Simulation summary

PBE0@PBE run on Ba2ZnN2 (I4/mmm) finished: computed bandgap energy = 1.89 eV
RPBE run on V2CP (P4/mmm) finished: computed bandgap energy = 0.00 eV
PBE+D3(BJ) run on ordered HfS1.5Se0.5 (P3m1) finished: computed bandgap energy = 0.49 eV
GW (G₀W₀@LDA) run on ZB InP, uniaxial [110] strain of -0.75% finished: computed bandgap energy = 1.22 eV [observed: unstrained InP (F-43m): band gap 1.35 eV (300 K)]
HSE06@PBE run on beta-GaSe (P63/mmc) finished: computed bandgap energy = 1.60 eV [observed: band gap 2.04 eV (hexagonal)]
HSE06@PBE run on cubic BaZrO3 (Pm-3m), uniaxial [110] strain of -2.4% finished: computed bandgap energy = 4.89 eV [observed: unstrained BaZrO3 (Pm-3m): band gap 5.1 eV (powder, UV-vis diffuse reflectance)]
DFT (PBEsol) run on Ru2Co3Ni3 (P-4m2), in the unit cell of Fe2Co3Ni3 finished: computed bandgap energy = 0.00 eV
DFT (PBEsol) run on ordered Cd0.5Mg0.5Ga2O4 (F-43m), (001)-plane biaxial strain: -1% finished: computed bandgap energy = 2.31 eV
DFT (PBE) run on In2Al3As5 (I-4m2) finished: computed bandgap energy = 1.10 eV
DFT-LDA run on IrRhAl2 (P4/mmm), (001)-plane biaxial strain: -1% finished: computed bandgap energy = 0.00 eV
RPBE run on K4P3Br3 (Cm), under 1.5 GPa finished: computed bandgap energy = 1.55 eV
DFT (PBE) run on WTiO4 (Cmmm), under 4 GPa finished: computed bandgap energy = 0.00 eV
HSE06@PBE run on GaAl2Sb3 (Cc) finished: computed bandgap energy = 1.51 eV
HSE06@PBE run on SnSi3CGe3 (Cm) (remark: doubtful: the step to a band edge, which was taken from another method's bands, may not hold here) finished: computed bandgap energy = 0.44 eV
GLLB-SC run on ordered Sn0.0625Ge0.0625Si0.875 (P-42m) finished: computed bandgap energy = 0.64 eV
DFT (PBEsol) run on LaRh3Ga2 (P6/mmm) finished: computed bandgap energy = 0.00 eV
DFT (PBEsol) run on ordered In0.5Ga0.25Al0.25As (P-4m2), in the unit cell of In2GaAlSb4 finished: computed bandgap energy = 0.00 eV
DFT (PBE) run on Si6CGe5 (P3m1), +1.6% equibiaxial strain in (0001), other strain components zero finished: computed bandgap energy = 0.00 eV
r2SCAN+D3(BJ) run on β-BiI (C2/m) finished: computed bandgap energy = 0.98 eV [observed: band gap 0.14 eV (ARPES on cleaved)]
GW (G₀W₀@PBEsol) run on ZrPtS4 (P2/m), -3% biaxial strain in the (100) plane, other dimensions held finished: computed bandgap energy = 0.89 eV
DFT (PBEsol) run on SnO2 (Fd-3m) finished: computed bandgap energy = 1.04 eV [observed: SnO2 (phase not stated): band gap 3.5 eV (before swift heavy ion irradiation)]
SCAN run on ordered MgSn0.5Ge0.5O3 (R3) finished: computed bandgap energy = 2.83 eV
PBE0@PBE run on B8N7Sb (Fmm2) finished: computed bandgap energy = 2.35 eV
DFT (PBE) run on Fe4Pt (I4/mmm) finished: computed bandgap energy = 0.00 eV
vdW-DF-cx run on Rh3O4 (Fd-3m) finished: computed bandgap energy = 0.00 eV
GW (G₀W₀@PBE) run on ordered Sn0.5Si0.5O2 (Cmmm) finished: computed bandgap energy = 4.14 eV
rev-vdW-DF2 run on ReSSe (P-3m1), +2% equibiaxial strain in (0001), other strain components zero finished: computed bandgap energy = 0.00 eV [observed: unstrained ReSSe (alloy, P-1): optical gap 1.39 eV (exciton peak in optical absorption)]
RPBE run on HgMnS2 (Cm), -2.4% equibiaxial strain in (001), other strain components zero finished: computed bandgap energy = 0.92 eV
DFT-LDA run on MnCoPd3Pt3 (P-4m2), in the unit cell of MnCoPd3Ni3 finished: computed bandgap energy = 0.00 eV
r2SCAN meta-GGA run on SbVP2I2 (P-6m2) finished: computed bandgap energy = 0.00 eV
r2SCAN meta-GGA run on Li2W2O7 (P-1), (001)-plane biaxial strain: -2% finished: computed bandgap energy = 3.95 eV [observed: unstrained Li2W2O7 (P-1): band gap 4.03 eV (powder, UV-Vis diffuse reflectance)]
HSE03 run on Bi2RuAlO6 (I4/m) finished: computed bandgap energy = 0.00 eV